Calculated properties

formula & space group & case & theory & result & lab value \\
\hline
orthorhombic Cs$_{2}$ZnGe$_{3}$Te$_{8}$ & #19 & - & HSE06, corrected for spin-orbit coupling & formation energy -0.50 eV per atom & - \\
orthorhombic YF3 & Pnma & - & revPBE+D3 & a-axis lattice constant 6.195 Å; b-axis lattice constant 6.935 Å; lattice parameter c 4.768 Å & a = 6.353, b = 6.85, c = 4.393 Å (diffraction, on the paper's own axes) \\
rock-salt RbCl & Fm-3m & on the r2SCAN+rVV10 structure & DD-RSH-CAM with spin-orbit coupling & computed energy band gap 8.94 eV & band gap 8.35 eV (NaCl structure) \\
wolframite-type MgMoO$_{4}$ & - & - & PBE0 & formation energy -2.29 eV per atom & MgMoO4 (C2/m): formation enthalpy -1400.1 kJ/mol (298 K) \\
tetragonal K$_{2}$Ce(PO$_{4}$)$_{2}$ & #141 & - & PBE0 & formation energy -2.68 eV per atom & - \\
FeGa3 & P42/mnm & on the r2SCAN structure & CAM-B3LYP & computed energy band gap 3.27 eV & - \\
B1 KBr & - & - & r2SCAN+D3 & bulk modulus 17 GPa & bulk modulus 15.4 GPa \\
Ir & - & - & SCAN & C$_{33}$ 702 GPa; C$_{44}$ 298 GPa; C$_{66}$ 298 GPa & C44 262 GPa (fcc) \\